First-principles data

formula	space group	system	theory	remark	result	measured
zinc-blende BN	-	-	DFT-r2SCAN	-	bulk modulus 389 GPa	bulk modulus 369 GPa (cubic)
Ta₃Ni₄Pt₂	Immm, No. 71	-	DFT-r2SCAN	-	shear modulus 82 GPa; Young's modulus 221 GPa	-
K₂PbSi₃O₉	P6₃/m, No. 176	-	DFT-r2SCAN	-	net magnetic moment 0.0 μB per atom	-
SrIrO₄	Pbcn, No. 60	-	DFT-r2SCAN	-	density 6.31 g/cm³; energy above competing phases -11 meV/atom; cohesive energy 5.03 eV/atom	-
L12 Fe3Pt	Pm-3m	(111) surface	DFT-r2SCAN	-	surface energy 2.1 J/m²	-
BiCrO₃	Pnma, No. 62	-	DFT-HSE06	-	largest atomic moment 2.43 μB; magnetisation 0.00 T; lead of parallel spins over the best other order -33 meV per magnetic atom	BiCrO3 (C2/c): saturation moment per atom 0.01 μB (in a saturating field, approximate weak net moment of antiferromagnet, below 120 K); BiCrO3 (monoclinic distorted perovskite, C2/c): ordered moment 2.55 μB (powder, for Cr, neutron diffraction)
CaSiO₃	C2/c, No. 15	N atom occupying an O lattice site	r²SCAN, against HSE06's band edges	-	defect's donor level, below the conduction-band bottom 5.49 eV; defect's acceptor level, above the valence-band top 2.08 eV; depth of N's deepest level 2.08 eV	-
Ca₃InAs₃	Pnma, No. 62	-	r²SCAN+rVV10	-	net magnetic moment 0.0 μB per atom	-
Tl₂LaSb₄O₁₂Cl(0001) surface	R3̄, No. 148	-	r²SCAN+rVV10	-	ionization potential 6.5 eV	-
Y₂CdSe₄(131) surface	Cmc2₁, No. 36	-	r²SCAN+rVV10	-	surface energy 0.7 J/m²	-
Cu₇RuV₈O₃₂	C2/m, No. 12	-	r²SCAN+U+rVV10	the magnetic order is undecided	net magnetic moment 0.0 μB per atom	-
Hg₈Cd₇PdO₁₆	P1̄, No. 2	-	DFT-HSE06	-	formation energy -0.6 eV per atom	-
YbCo7F16	C2	-	r²SCAN+U	-	volume 11 Å³ per atom	-
Hf₃Zr₂Nb₃N₈	Cmme, No. 67	-	DFT-r2SCAN	-	formation energy -1.6 eV per atom	-
PdTeS	P3m1, No. 156	-	r²SCAN+rVV10	-	net magnetic moment 0.0 μB per atom	-
W₄₂Tc₆Si₁₁	Pm, No. 6	-	DFT-r2SCAN	-	formation energy -0.1 eV per atom	-
LiSiB(0001) surface	P6₃mc, No. 186	-	DFT-r2SCAN	may be polar	surface energy 1.6 J/m²	-
MnF₂	I4₁/amd, No. 141	-	r²SCAN+U	-	net magnetic moment 0.0 μB per atom	-
In₂Se₃	R3m, No. 160	-	r²SCAN+rVV10	-	density 5.67 g/cm³; energy above competing phases -27 meV/atom; cohesive energy 3.34 eV/atom	In2Se3 (P63/mmc): density 5.67 g/cm³; In2Se3 (phase not stated): cohesive energy 3.05 eV per atom (heats of formation)
PdAs3	Im-3	-	DFT-r2SCAN	-	density 6.69 g/cm³; energy above competing phases 49 meV/atom; cohesive energy 3.39 eV/atom; states at Fermi level 0.55 per eV per atom	-
In₂Ge₂O₇	Fd3̄m, No. 227	neutral O vacancy	DFT-r2SCAN	-	energy of a vacancy of the most electronegative element 4.58 eV; change of the net moment by a vacancy 0.00 μB	-
Sc3AlC3	Pnma	-	DFT-r2SCAN	-	bulk modulus 148 GPa	-
Zr₂Ta₂SnC₃Sb	R3m, No. 160	-	r²SCAN+rVV10	-	density 9.30 g/cm³; cohesive energy 7.07 eV/atom; states at Fermi level 0.529 per eV per atom	-
Sc₂S₃	Fddd, No. 70	-	DFT-r2SCAN	-	elongation of the equilibrium shape 1.06; flatness of the equilibrium shape 1.12; share of the equilibrium shape on its main form of face 51 %; mean surface energy of the equilibrium shape 0.57 J/m²; formation energy of a 5 nm particle -2.089 eV per atom; sphericity of the equilibrium shape 0.83	-
Sr₅Ge₂(510) surface	C2/c, No. 15	-	DFT-r2SCAN	-	surface energy 0.6 J/m²	-
tetragonal BiOCl	P4/nmm	-	a fit to the RPA's screening (on r²SCAN's bands)	-	inverse range of the screening 1.31 Å⁻¹	-
NbIrZn₂	F4̄3m, No. 216	-	DFT-r2SCAN	-	net magnetic moment 0.0 μB per atom	-
Na2Y2Hg3	P4/mmm	-	r²SCAN+rVV10	-	bulk modulus 23 GPa	-
Sr3Bi3O7	P21/m	-	r²SCANh	-	theoretical band gap 1.9 eV	-
ZnSbO₃F	P1̄, No. 2	-	r²SCAN+rVV10	-	shear modulus 69 GPa; Young's modulus 182 GPa	-
LiSr₂BiSe	P6₃/mmc, No. 194	-	DFT-r2SCAN	-	net magnetic moment 0.0 μB per atom	-
FeOF	Pnma, No. 62	-	r²SCAN+U	-	mean surface energy of the equilibrium shape 0.82 J/m²; share of the equilibrium shape on its main form of face 44 %; elongation of the equilibrium shape 1.06	-